{"compound": "chalcopyrite AGS", "space_group": "I-42d, no. 122", "system": "P = 2 GPa", "method": "DFT-PBEsol", "mean atomic volume [Å^3/atom]": 20, "experiment": "AgGaS2 (I-42d) at ambient pressure: volume = 21.30 Å³/atom (diffraction)"}
{"compound": "LaScS3", "space_group": "P3m1, no. 156", "method": "DFT-PBEsol", "mean atomic volume [Å^3/atom]": 22}